crystal; symmetry; case; theory; remark; result; measured
CCl2Zr2; P-3m1; -; r2SCAN+D4; -; "shear modulus 28 GPa; Young's modulus 71 GPa"; -
Y2AlMoO6; P21/c; -; r2SCAN+U, with HSE06's ε∞; -; static permittivity 16.5; -
Ru3ScTi2; P-3m1; (12-32)-oriented surface; r²SCAN; -; work function 3.70 eV; -
C3N2Nb3ScZr; R3m; -; r²SCAN; -; "density 6.94 g/cm³; energy above competing phases 30 meV/atom; cohesive energy 7.34 eV/atom; states at Fermi level 0.28 per eV per atom"; -
Cd4S3Se; P-4m2; -; r2SCAN+rVV10; -; volume 25.8 Å³ per atom; -
Ge2K2Se3; C2/m; -; r2SCAN+rVV10; -; net moment 0.00 μB per atom; -
GeO6Sr2Zr; Fm-3m; -; PBE0; -; net moment 0.00 μB per atom; -
As7LiNa6S14Sc14; P-3; -; r2SCAN+rVV10; -; bulk modulus 66 GPa; -
tetragonal OSn; -; -; HSE06; -; theoretical least direct gap 2.71 eV; smallest direct gap = 2.5 eV
CuO12Ru3; R3c; -; r2SCAN+U; the magnetic order is undecided; net moment 0.06 μB per atom; -
Cu3Li3Mg15Ni16O38Ta; R3; -; r2SCAN+U; -; volume 9.2 Å³ per atom; -
Sc6ZrN7; R-3m; -; r²SCAN; -; "shear modulus 170 GPa; Young's modulus 406 GPa"; -
N6Sc8Zr; R-3; -; phonons alone in r2SCAN, at 300 K; -; mean free path of electrons at 300 K in r2SCAN 8.7 nm; -
Al4InN5; Cmc21; -; r2SCAN+rVV10; -; bulk modulus 197 GPa; -
Co3Mn5O9; P21; -; r2SCAN+U; -; theoretical band gap 0.83 eV; -
cubic GaN; -; temperature: 300, grain: 1; Boltzmann equation in r2SCAN; -; "mean lattice thermal conductivity at 300 K by the Boltzmann equation in r2SCAN 224.05 W/(m K); lattice thermal conductivity in its worst direction at 300 K by the Boltzmann equation in r2SCAN 224.05 W/(m K); ratio of the best direction's lattice thermal conductivity to the worst's at 300 K by the Boltzmann equation in r2SCAN 1.00; mean width of the phonons, as a share of their frequency, at 300 K by the Boltzmann equation in r2SCAN 0.16 %; share of the lattice thermal conductivity that is tunnelling between modes at 300 K by the Boltzmann equation in r2SCAN 0.55 %; mean lattice thermal conductivity in grains of 1 nm at 300 K by the Boltzmann equation in r2SCAN 1.81 W/(m K)"; GaN (P63mc): thermal conductivity = 210 W/(m K) (300 K)
BiFTe; P4/nmm; -; r²SCAN; -; energy of formation -1.12 eV per atom; -
α-AlF3; -; temperature: 300; r²SCAN; -; lattice thermal conductivity along c at 300 K by the Boltzmann equation in r2SCAN 25.55 W/(m K); AlF3 (phase not stated): thermal conductivity = 0.31 W/(m K) (cross-plane, 0.194-0.544 um film on sapphire)
Br2Zr; R-3m; temperature: 600, bands: hse06, carriers: electrons, doping: 19; AMSET without the carriers' screening of phonons (r2SCAN's bands fitted to HSE06's, with spin-orbit coupling); -; "Seebeck coefficient with 10¹⁹ electrons per cm³ at 600 K by AMSET -499 μV/K; peak power factor with electrons at 600 K by AMSET 57.0 μW/(cm K²); peak power factor with electrons at 600 K by AMSET along the best axis 59.8 μW/(cm K²); ratio of the best axis's peak power factor with electrons at 600 K by AMSET to the worst axis's at that doping 1.1; peak figure of merit with electrons at 600 K for an assumed lattice 1.77"; -
Au6MgY2; I4/mmm; -; r²SCAN; -; "density 12.82 g/cm³; energy above competing phases 35 meV/atom; cohesive energy 4.12 eV/atom; states at Fermi level 0.32 per eV per atom"; -
LiAlSiS4; C2221; -; r2SCAN+rVV10; -; volume 21.0 Å³ per atom; -
CoHf3; Cmcm; -; r²SCAN; -; "largest atomic moment 0.87 μB; magnetisation 0.00 T; size of the spin polarisation at Fermi level 0.00 %; lead of parallel spins over the best other order -19 meV per magnetic atom"; -
N12Sc7Ti4; P-1; -; r²SCAN; -; volume 11.1 Å³ per atom; -
SrCuAl3; I4mm; -; phonons alone in PBEsol, at 300 K; -; mean free path of electrons at 300 K 12.3 nm; -
Sr3YO4; I4/mmm; (001) surface; r²SCAN; -; surface energy 0.39 J/m²; -
GeSe2; I41/a; -; the Bethe-Salpeter equation (on r2SCAN's bands); -; "binding energy of the lowest singlet exciton by the Bethe-Salpeter equation 0.323 eV; height of the first bright exciton above the lowest singlet 273 meV; separation of the lowest singlet from the first that isn't dark 81 meV; height of the lowest singlet exciton above the lowest triplet 155.6 meV"; -
Ga3In2O9Y; P63cm; -; HSE06; -; theoretical band gap 3.73 eV; -
Co3Ge2; Pnma; -; r²SCAN; -; bulk modulus 163 GPa; -
MgGa3ZrN5; R3m; -; r²SCAN; -; "density 5.50 g/cm³; energy above competing phases 65 meV/atom; cohesive energy 4.96 eV/atom"; -
In3Ir4Sb3Te6; R3; -; r²SCAN; -; "density 8.94 g/cm³; energy above competing phases 121 meV/atom; cohesive energy 3.89 eV/atom"; -
RuTa3; P4/mmm; -; r²SCAN; -; net moment 0.00 μB per atom; -
BeGeP4SnZn; I-4; temperature: 300, mass of: Zn, mass: 9.0; Boltzmann equation in r2SCAN, with Zn's mass set to 9; -; "share of the lattice thermal conductivity that is tunnelling between modes at 300 K by the Boltzmann equation in r2SCAN, with one element's mass changed 0.14 %; share of the heat-carrying phonons' scattering that is by four-phonon collisions at 300 K by the Boltzmann equation in r2SCAN, with one element's mass changed 5.5 %; free path beyond which half of the heat is carried at 300 K by the Boltzmann equation in r2SCAN, with one element's mass changed 440.7 nm; lattice thermal conductivity along a at 300 K by the Boltzmann equation in r2SCAN, with one element's mass changed 38.17 W/(m K); lattice thermal conductivity along b at 300 K by the Boltzmann equation in r2SCAN, with one element's mass changed 38.17 W/(m K); lattice thermal conductivity along c at 300 K by the Boltzmann equation in r2SCAN, with one element's mass changed 34.15 W/(m K)"; -